At the r2SCAN+rVV10 level, 3R-NbSe₂ shows a volume of 22.4 Å³ per atom. Experiment gives it a volume of 21.62 Å³/atom (diffraction).
At the WC level, Ni₂Nb in Fd3̄m, cubic shows a density of states within about 0.2 eV of the Fermi level of 1.712 states/eV per atom.